Calculated properties

With optB88-vdW, we obtain for InGaAsSb (space group P4/mmm) a density of states within about 0.2 eV of the Fermi level of 0.629 states/eV per atom and a mean Fermi velocity of 7.592 10⁵ m/s.
Calculations on sodium silver gallium selenide (NaAgGa₂Se₄) (space group #121) with mBJ yield a mean electron mass of 0.24 electron masses.
With PBEsol, we obtain for Fe2Pd2Ni5 (space group C2/m) (+1.5% biaxial strain in the (010) plane) a volume of 11.8 Å³ per atom.
With HSE06@PBE, we obtain for germanium dioxide (GeO₂) (space group #141) a calculated band gap of 4.16 eV. Measurements on GeO2 (rutile, P42/mnm) find a band gap of 4.68 eV (10 K, optical absorption).
Calculations on Mg₃S₂Te (space group #164) (-1% uniaxial deformation along [11-20]) with HSE06 yield a calculated band gap of 0.72 eV.
With PBEsol, we obtain for ordered Na₀.₈Cs₀.₂H (space group #166) a calculated band gap of 1.94 eV.
Calculations on Ta3NbO10 (space group Cm) (+1.6% biaxial strain in the (001) plane, other dimensions held) with r2SCAN (remark: doubtful) yield a mean electron mass of 0.48 electron masses.
With LDA, we obtain for the Ti-Sn compound Ti₂Sn (space group #194) a density of states within about 0.2 eV of the Fermi level of 0.667 states/eV per atom.
With PBEsol, we obtain for iridium tetrafluoride (IrF₄) (space group #43) (under biaxial strain of -0.5% in the (100) plane) a volume of 12.9 Å³ per atom.
Calculations on AgCuAl4 (space group C2/m) with mBEEF yield a density of states within about 0.2 eV of the Fermi level of 0.334 states/eV per atom.
With LDA, we obtain for Ti₂Br₅F (space group #38) (remark: doubtful: this method may have relaxed the cell to another structure than the given one) a volume of 24.9 Å³ per atom.
With r2SCAN, we obtain for magnesium cobalt germanide (Mg₂Co₂Ge) (space group #127) (remark: doubtful) a net moment of 0.19 μB per atom.